First-principles data

Ge2SbScSe5, 2D sheet by HSE06 => computed bandgap energy 0.96 eV
TiPtSi2 (P21/m), +2.25% biaxial strain in the (001) plane by PBE => N(E) within ~0.2 eV of EF 0.452 states/eV per atom, energy relative to the unstrained structure 9.968 meV/atom, mean in-plane stress σ∥ (positive = tensile) 4.305 GPa
HfSe2 (hafnium diselenide), 2D sheet by PET-OMat-S (machine-learned potential) => average in-plane Young's modulus of the sheet 64.13 N/m
NiBi (nickel bismuthide) (P63/mmc), on the lattice of NiSb by PBEsol => orientationally averaged ρλ figure of merit 8.486 10⁻¹⁶ Ω m², ρλ figure of merit for basal-plane transport 8.052 10⁻¹⁶ Ω m², out-of-plane (c-axis) ρλ product 9.510 10⁻¹⁶ Ω m²
ZrSSe (R3m), on the lattice of MoSSe by TPSS => computed bandgap energy 0.00 eV; vs lab value: unstrained ZrSSe (alloy, P-3m1): band gap = 1.32 eV (optical absorption)
FeNi (P4/mmm), on the lattice of FePt by SCAN => magnetic moment 1.90 μB/atom; vs lab value: unstrained Fe0.5Ni0.5 (alloy, Fm-3m): saturation moment per atom = 1.65 μB (magnetisation)
TiCoPdSn (F-43m), at 15 GPa by PBE+SOC => N(E) within ~0.2 eV of EF 0.899 states/eV per atom, average Fermi velocity 2.334 10⁵ m/s
SiGe7 (Cm), -1% biaxial strain in the (010) plane by PBE => N(E) within ~0.2 eV of EF 0.023 states/eV per atom, energy relative to the unstrained structure 2.240 meV/atom, mean in-plane stress σ∥ (positive = tensile) -1.563 GPa